Calculated properties

Calculations on YLu5Ru4Ni2 (space group I4/mmm) with DFT (PBEsol) yield a B_0 of 125 GPa. With PET-OMAD-S (machine-learned potential), we obtain for Ti3Cu2Al4 (space group C2/m) a B_0 of 112 GPa. With PET-MAD-S 1.6+D3(BJ) (machine-learned potential), we obtain for H3SeBr (space group R3m) (remark: doubtful: it relaxed to a cell whose proportions differ from the given one's by over 8%) a B_0 of 14 GPa. Calculations on PtPdNi2 (space group R-3m) with MACE-MPA-0 (machine-learned potential) yield a B_0 of 201 GPa. With HISS+SOC, we obtain for In6AlGaPtO8 (space group F-43m) a B_0 of 160 GPa. Calculations on ScPdCu (space group Cmcm) with MACE-MPA-0 (machine-learned potential) yield a B_0 of 99 GPa. With DFT (PBEsol), we obtain for CdZn2STe2 (space group Imm2) a B_0 of 54 GPa. With SevenNet-0 (machine-learned potential), we obtain for SrMgPdSi2 (space group I-4m2) a B_0 of 72 GPa. Calculations on CoPt2Rh12 (space group I4/m) with PET-OMat-S (machine-learned potential) yield a B_0 of 234 GPa. With PET-OMat-S (machine-learned potential), we obtain for Y2SiSe (space group R-3m) a B_0 of 64 GPa. With SevenNet-l3i5 (machine-learned potential), we obtain for Rh2NiAl4 (space group R-3m) a B_0 of 151 GPa. With DFT (PBEsol), we obtain for Li2RaSnSe4 (space group I-42m) a B_0 of 34 GPa. With r2SCAN meta-GGA, we obtain for Nb3Ag (space group Fm-3m) a B_0 of 170 GPa. With MACE-MPA-0 (machine-learned potential), we obtain for Mg2LaZn2Sn2 (space group R-3m) a B_0 of 51 GPa. With EAM (force field), we obtain for CoPt5 (space group P4/mmm) a B_0 of 269 GPa. Calculations on RbNa2Au3BiSb (space group R3m) with SOGGA11 yield a B_0 of 21 GPa. With HSE06 hybrid DFT, we obtain for post-perovskite calcium tin oxide a B_0 of 147 GPa. Experimentally, CaSnO3 (Pnma) has a bulk modulus of 166 GPa (powder, ultrasonic interferometry). With SevenNet-l3i5 (machine-learned potential), we obtain for NbAu4 (space group I4/m) a B_0 of 149 GPa. Calculations on La2Co4SiGeN2 (space group Amm2) with DFT (PBEsol) yield a B_0 of 164 GPa. Calculations on Cu2FeAlO4 (space group P-3m1) with DFT (PBEsol) (remark: doubtful) yield a B_0 of 191 GPa. Calculations on Ca2Pd3Bi (space group R-3m) with PET-OMat-S (machine-learned potential) yield a B_0 of 75 GPa. Calculations on ThNiPb (space group F-43m) with DFT (PBEsol) yield a B_0 of 104 GPa. With PET-OMat-S (machine-learned potential), we obtain for GdCoB2 (space group Cc) a B_0 of 132 GPa. With DFT (PBEsol), we obtain for Pb8Te (space group I4/mmm) a B_0 of 48 GPa.